Calculated properties

Compound; Symmetry; Case; observed; Theory; Result
LuScSi2O7; C2/m; C2 order with 67% unlike pairs; -; SevenNet-0 (machine-learned potential); "polycrystalline shear modulus in the Voigt-Reuss-Hill approximation 64.79 GPa; aggregate Young's modulus Y (VRH) 169.8 GPa; maximum zone-centre vibrational frequency of the computational cell 1086 cm-1; polycrystalline Poisson's ratio ν (Hill average) 0.311; longitudinal sound velocity vl (polycrystalline) 7.025 km/s; polycrystalline transverse sound velocity 3.681 km/s"
tetragonal LiPt6Zn; P4/mmm; -; -; PET-OMAD-S (machine-learned potential); "polycrystalline shear modulus in the Voigt-Reuss-Hill approximation 85.86 GPa; aggregate Young's modulus Y (VRH) 225.6 GPa; stiffness matrix element C11 280.6 GPa; stiffness matrix element C12 159.9 GPa; stiffness matrix element C13 163.8 GPa; stiffness matrix element C33 281.2 GPa"
rhombohedral In2Ga2SbAs3; R3m; -; -; PET-OMat-S (machine-learned potential); "polycrystalline shear modulus in the Voigt-Reuss-Hill approximation 23.79 GPa; aggregate Young's modulus Y (VRH) 61.01 GPa; stiffness matrix element C11 79.72 GPa; stiffness matrix element C12 29.20 GPa; stiffness matrix element C13 26.66 GPa; stiffness matrix element C33 96.49 GPa"
wurtzite gallium phosphide; -; -; GaP (F-43m): shear modulus = 55.3 GPa (isotropic average of measured elastic constants), Young's modulus = 142 GPa; SCAN; "polycrystalline shear modulus in the Voigt-Reuss-Hill approximation 55.30 GPa; aggregate Young's modulus Y (VRH) 138.2 GPa; stiffness matrix element C11 172.1 GPa; stiffness matrix element C12 59.82 GPa; stiffness matrix element C13 40.13 GPa"
tetragonal CuAgCl2; P4/mmm; -; -; MACE-MPA-0+D3(BJ) (machine-learned potential); "polycrystalline shear modulus in the Voigt-Reuss-Hill approximation 7.74 GPa; aggregate Young's modulus Y (VRH) 22.18 GPa; stiffness matrix element C11 64.13 GPa; stiffness matrix element C12 47.34 GPa; stiffness matrix element C13 51.77 GPa; stiffness matrix element C33 67.67 GPa"
ZrPtS4; P2/m; -; -; PET-OMAD-S+D3(BJ) (machine-learned potential); "polycrystalline shear modulus in the Voigt-Reuss-Hill approximation 29.65 GPa; aggregate Young's modulus Y (VRH) 75.03 GPa; polycrystalline Poisson's ratio ν (Hill average) 0.266"
CoNiB2; P4/mmm; -; -; MACE-MPA-0 (machine-learned potential); "polycrystalline shear modulus in the Voigt-Reuss-Hill approximation 133.1 GPa; aggregate Young's modulus Y (VRH) 355.9 GPa; stiffness matrix element C11 532.2 GPa; stiffness matrix element C12 274.9 GPa; stiffness matrix element C13 281.5 GPa; stiffness matrix element C33 536.9 GPa"
gallium antimonide; -; -; shear modulus = 35.4 GPa (zincblende, isotropic polycrystal average), Young's modulus = 85 GPa (polycrystal, 298 K); PET-OMat-S (machine-learned potential); "polycrystalline shear modulus in the Voigt-Reuss-Hill approximation 30.09 GPa; aggregate Young's modulus Y (VRH) 74.00 GPa; E − EWZ -2.88 meV atom⁻¹"
wurtzite CdTe; P63mc; -; "CdTe (F-43m): shear modulus = 14.2 GPa; CdTe (zincblende, F-43m): Young's modulus = 37 GPa"; DFT (PBEsol); "polycrystalline shear modulus in the Voigt-Reuss-Hill approximation 13.81 GPa; aggregate Young's modulus Y (VRH) 37.31 GPa; stiffness matrix element C11 61.06 GPa; stiffness matrix element C12 35.02 GPa; stiffness matrix element C13 28.24 GPa; stiffness matrix element C33 71.35 GPa"
Ga4Al3Sb7; R3m; -; -; PET-OMat-S (machine-learned potential); "polycrystalline shear modulus in the Voigt-Reuss-Hill approximation 28.76 GPa; aggregate Young's modulus Y (VRH) 71.69 GPa; stiffness matrix element C11 90.40 GPa; stiffness matrix element C12 28.20 GPa; stiffness matrix element C13 22.70 GPa; stiffness matrix element C33 96.14 GPa"
orthorhombic BaPbZr2O6; Pmm2; -; -; MACE-MPA-0 (machine-learned potential); "polycrystalline shear modulus in the Voigt-Reuss-Hill approximation 64.71 GPa; aggregate Young's modulus Y (VRH) 167.8 GPa; polycrystalline Poisson's ratio ν (Hill average) 0.296; longitudinal sound velocity vl (polycrystalline) 5.758 km/s; polycrystalline transverse sound velocity 3.098 km/s; elastic Debye temperature θD 414.4 K"
orthorhombic Mn3Fe9Co4; Pmmm; -; -; SevenNet-l3i5 (machine-learned potential); "polycrystalline shear modulus in the Voigt-Reuss-Hill approximation 62.47 GPa; aggregate Young's modulus Y (VRH) 167.4 GPa; polycrystalline Poisson's ratio ν (Hill average) 0.340; longitudinal sound velocity vl (polycrystalline) 5.582 km/s; polycrystalline transverse sound velocity 2.751 km/s; elastic Debye temperature θD 409.1 K"
tetragonal TlKMnF4; I4mm; -; -; CHGNet 0.3.0+D3(BJ) (machine-learned potential); "polycrystalline shear modulus in the Voigt-Reuss-Hill approximation 13.41 GPa; aggregate Young's modulus Y (VRH) 36.48 GPa; stiffness matrix element C11 80.61 GPa; stiffness matrix element C12 28.02 GPa; stiffness matrix element C13 25.63 GPa; stiffness matrix element C33 71.45 GPa"
monoclinic Mg4GeSiO8; C2/m; -; -; MACE-MPA-0 (machine-learned potential); "polycrystalline shear modulus in the Voigt-Reuss-Hill approximation 78.54 GPa; aggregate Young's modulus Y (VRH) 199.8 GPa; polycrystalline Poisson's ratio ν (Hill average) 0.272; longitudinal sound velocity vl (polycrystalline) 8.193 km/s; polycrystalline transverse sound velocity 4.587 km/s; elastic Debye temperature θD 697.4 K"
monoclinic Mg6CdZnO8; C2/m; -; -; MACE-MPA-0 (machine-learned potential); "polycrystalline shear modulus in the Voigt-Reuss-Hill approximation 82.89 GPa; aggregate Young's modulus Y (VRH) 209.3 GPa; polycrystalline Poisson's ratio ν (Hill average) 0.263; longitudinal sound velocity vl (polycrystalline) 7.490 km/s; polycrystalline transverse sound velocity 4.250 km/s; elastic Debye temperature θD 648.4 K"
monoclinic GaAlSb2; Cm; -; Al0.5Ga0.5Sb (alloy, F-43m): Knoop hardness = 335 kgf/mm², or 3.29 GPa (polycrystal); PET-MAD-S 1.6 (machine-learned potential); "polycrystalline shear modulus in the Voigt-Reuss-Hill approximation 29.13 GPa; aggregate Young's modulus Y (VRH) 73.29 GPa; polycrystalline Poisson's ratio ν (Hill average) 0.258; HV (empirical estimate) 4.399 GPa; longitudinal sound velocity vl (polycrystalline) 4.299 km/s; polycrystalline transverse sound velocity 2.455 km/s"
orthorhombic Ga4PAs3; Amm2; lattice fixed to that of In4PAs3; -; PET-MAD-S 1.6 (machine-learned potential); "polycrystalline shear modulus in the Voigt-Reuss-Hill approximation 31.51 GPa; aggregate Young's modulus Y (VRH) 66.31 GPa; polycrystalline Poisson's ratio ν (Hill average) 0.052; longitudinal sound velocity vl (polycrystalline) 4.082 km/s; polycrystalline transverse sound velocity 2.805 km/s; elastic Debye temperature θD 300.4 K"
cubic IrCoCuAl; F-43m; -; -; MACE-MPA-0 (machine-learned potential); "polycrystalline shear modulus in the Voigt-Reuss-Hill approximation 68.46 GPa; aggregate Young's modulus Y (VRH) 183.8 GPa; stiffness matrix element C11 234.1 GPa; stiffness matrix element C12 173.8 GPa; stiffness matrix element C44 117.3 GPa; polycrystalline Poisson's ratio ν (Hill average) 0.342"
InGaAlP3; Imm2; -; -; GFN1-xTB (tight binding); "polycrystalline shear modulus in the Voigt-Reuss-Hill approximation 32.88 GPa; aggregate Young's modulus Y (VRH) 85.59 GPa; polycrystalline Poisson's ratio ν (Hill average) 0.301; HV (empirical estimate) 4.965 GPa; longitudinal sound velocity vl (polycrystalline) 5.638 km/s; polycrystalline transverse sound velocity 3.005 km/s"
trigonal HfSi2C3; P3m1; -; -; PET-OMat-S (machine-learned potential); "polycrystalline shear modulus in the Voigt-Reuss-Hill approximation 74.42 GPa; aggregate Young's modulus Y (VRH) 195.2 GPa; stiffness matrix element C11 334.7 GPa; stiffness matrix element C12 92.26 GPa; stiffness matrix element C13 72.33 GPa; stiffness matrix element C33 411.6 GPa"
gallium arsenide; -; -; shear modulus = 46.6 GPa, Young's modulus = 120 GPa (zincblende), C11 = 122.1 GPa (298 K), C12 = 53.8 GPa (cubic, single crystal), C44 = 59.4 GPa (zinc blende); DFT-LDA; "polycrystalline shear modulus in the Voigt-Reuss-Hill approximation 45.93 GPa; aggregate Young's modulus Y (VRH) 114.3 GPa; stiffness matrix element C11 117.0 GPa; stiffness matrix element C12 53.25 GPa; stiffness matrix element C44 58.65 GPa"
Fe3Co2Mn; P4/mmm; -; -; PET-OMat-S (machine-learned potential); "polycrystalline shear modulus in the Voigt-Reuss-Hill approximation 86.02 GPa; aggregate Young's modulus Y (VRH) 224.6 GPa; stiffness matrix element C11 265.0 GPa; stiffness matrix element C12 164.9 GPa; stiffness matrix element C13 153.4 GPa; stiffness matrix element C33 261.2 GPa"
TiWNi2; P4/mmm; -; -; MACE-MPA-0 (machine-learned potential); "polycrystalline shear modulus in the Voigt-Reuss-Hill approximation 70.53 GPa; aggregate Young's modulus Y (VRH) 189.0 GPa; stiffness matrix element C11 292.0 GPa; stiffness matrix element C12 140.4 GPa; stiffness matrix element C13 158.0 GPa; stiffness matrix element C33 272.3 GPa"
hexagonal sodium arsenide; P6_3/mmc; -; -; PET-OMAD-S (machine-learned potential); "polycrystalline shear modulus in the Voigt-Reuss-Hill approximation 13.91 GPa; aggregate Young's modulus Y (VRH) 34.60 GPa; stiffness matrix element C11 45.87 GPa; stiffness matrix element C12 17.51 GPa; stiffness matrix element C13 5.91 GPa; stiffness matrix element C33 52.44 GPa"